- ZrHfN$_{2}$ (P$\bar{6}$m2, no. 187), carbon on the nitrogen site (C$_\text{N}$), x_C = 5.56%: PBEsol D(E) averaged from about 0.4 eV below to about 0.4 eV above E$_{F}$ 0.254 states/eV per atom
- BaSbH (P1), Ge substituting for Sb (7-fold site), 1 in 12: SOGGA11-X cell spin magnetic moment 1 μ_B, largest single-site spin moment (m$_{max}$) 0.254 μ_B
- Al$_{2}$Ga$_{2}$Mn$_{3}$ (C2/m, no. 12), (1 0 0) face, film thickness 4.0 Å: HISS workfunction 4.45 eV
- Ca4YSe5 (I4/mmm), (001) surface, 14.6 Å film: HSE06 workfunction 2.29 eV
- MgY3Sc3Se8 (R-3m): HSE06 D(E) averaged from about 0.4 eV below to about 0.4 eV above E$_{F}$ 0.244 states/eV per atom
- beta-W-type InNb$_{3}$, gold on the indium site (Au$_\text{In}$), x_Au = 25%: optB88-vdW D(E) averaged from about 0.4 eV below to about 0.4 eV above E$_{F}$ 1.271 states/eV per atom
- In$_{2}$Au$_{4}$Sb (P2$_{1}$/m, no. 11), neutral native indium interstitial (In$_\text{i}$), 28-atom host supercell: PBEsol D(E) averaged from about 0.4 eV below to about 0.4 eV above E$_{F}$ 0.384 states/eV per atom
- Ca2AlNbO6 (P21/c): r2SCAN lattice parameter a 5.360 Å, lattice constant b 5.425 Å, unit cell dimension c 9.297 Å [observed: a = 5.377, b = 5.416 Å (295 K, neutron powder diffraction, on the paper's own axes)]
- Zn$_{2}$CuY$_{3}$ (P4/mmm, no. 123), (1 0 1) face, film thickness 13.2 Å: r2SCAN+SOC D(E) averaged from about 0.2 eV below to about 0.2 eV above E$_{F}$ 0.814 states/eV per atom
- Mg$_{6}$Si$_{2}$SO (C2/m, no. 12): MACE-MPA-0 (machine-learned potential) average volume per atom 18.7 A^3/atom
- cubic perovskite MoBaO$_{3}$, selenium on the molybdenum site (Se$_\text{Mo}$), x_Se = 25%: LDA (remark: doubtful: the average over energy may be far from the value at the Fermi level itself, and can even change the other way) D(E) averaged from about 0.4 eV below to about 0.4 eV above E$_{F}$ 0.339 states/eV per atom
- Hf4SeS (P-6m2), neutral Se-on-S antisite, 24-atom cell, from the pure elements: HSE06 (remark: doubtful: it includes the strain energy of another functional's geometry) defect formation enthalpy ΔH$_{f}$ 0.73 eV
- MgZnO2 (Pna21), (100) surface, 8.5 Å film: PBEsol calculated min. direct gap 1.995 eV [observed: MgZnO2 (alloy, P63mc): band gap = 4.5 eV (film)]
- CrNaSe$_{2}$ (R3m, no. 160), chlorine on the selenium site (Cl$_\text{Se}$) (site 2 of 2), on 1 of 14 sublattice sites: r2SCAN+rVV10 cell spin magnetic moment 22 μ_B, largest single-site spin moment (m$_{max}$) 3.285 μ_B
- Ba8SbAs3H4 (I4mm): mBEEF electron band mass 0.32 m0
- Ag$_{6}$Pt$_{7}$ (R$\bar{3}$m, no. 166): EAM (force field) B$_{0}$ 156 GPa
- NbPt4Pd2, (110) film, about 11 Å thick (on the ordered crystal's own axes): r2SCAN-L D(E) averaged from about 0.2 eV below to about 0.2 eV above E$_{F}$ 0.687 states/eV per atom
- ReRb$_{2}$FCl$_{5}$ (I4mm, no. 107), selenium on the chlorine site (Se$_\text{Cl}$) (site 1 of 2), on 1 of 20 sublattice sites: HSE06 calculated maximum bandgap in the neighbourhood of the Fermi energy 1.781 eV, calculated electronic gap between occupied and empty levels 1.781 eV, cell spin magnetic moment 9 μ_B, largest single-site spin moment (m$_{max}$) 1.652 μ_B
- InAgMg$_{2}$Se$_{4}$ (Cm, no. 8), (0 1 0) face, film thickness 10.6 Å: HSE06 surface energy σ 0.36 J/m2
- MgCd3S3Se (Cm): MS1 (remark: doubtful: it includes the strain energy of another functional's geometry) enthalpy of formation -0.85 eV per atom
- chalcopyrite-type CuPN$_{2}$, aluminum on the copper site (Al$_\text{Cu}$), on 1 of 8 sublattice sites: r2SCAN (remark: doubtful) substitution energy E$_{sub}$ 2.76 eV
- Au2AgZn (P4/mmm), (110) surface, 10.4 Å film: r2SCAN (remark: doubtful) workfunction 4.55 eV
- GaLa$_{6}$Sb$_{2}$ (P$\bar{6}$2m, no. 189): PBEsol B$_{0}$ 53 GPa
- MgRh2Al (P4/mmm): r2SCAN average volume per atom 13.9 A^3/atom
- NiPdFe$_{2}$ (I4/mmm, no. 139), (1 0 0) face, film thickness 7.2 Å: HSE06 largest single-site spin moment (m$_{max}$) 3.415 μ_B
- CdZn5O6 (Cm): B3PW91 calculated maximum bandgap in the neighbourhood of the Fermi energy 2.252 eV, calculated electronic gap between occupied and empty levels 2.252 eV
- Sn$_{2}$Cd$_{2}$MgSe$_{5}$ (R3m, no. 160), (11$\bar{2}$0) face, film thickness 8.1 Å: HSE06 calculated min. direct gap 1.389 eV
- ZrAuAl2 (Cmcm): PET-OMat-S (machine-learned potential) enthalpy of formation -0.56 eV per atom
- Cu$_{5}$Ag (P4/mmm, no. 123), (1 1 0) face, film thickness 7.5 Å: LDA (remark: doubtful: it includes the strain energy of another functional's geometry) surface energy σ 2.04 J/m2
- PdPtHfSc (F$\bar{4}$3m, no. 216), neutral scandium-on-hafnium antisite (Sc$_\text{Hf}$), 32-atom host supercell: r2SCAN D(E) averaged from about 0.4 eV below to about 0.4 eV above E$_{F}$ 0.723 states/eV per atom
- Ba$_{3}$As$_{2}$Bi (P$\bar{6}$2m, no. 189): PET-OMAD-S (machine-learned potential) elastic constant C$_{44}$ 15.85 GPa, Poisson's ratio ν$_{H}$ in the Hill approximation 0.298, longitudinal acoustic velocity (polycrystalline average) 2.961 km s⁻¹, transverse wave speed c$_{T}$ in a polycrystalline solid 1.588 km s⁻¹, θ$_{D}$ from elastic constants 157.1 K
- Co$_{2}$Ir$_{3}$W (C2/m, no. 12), (1 1 0) face, film thickness 5.1 Å: r2SCAN calculated VBM–CBM gap 0.00 eV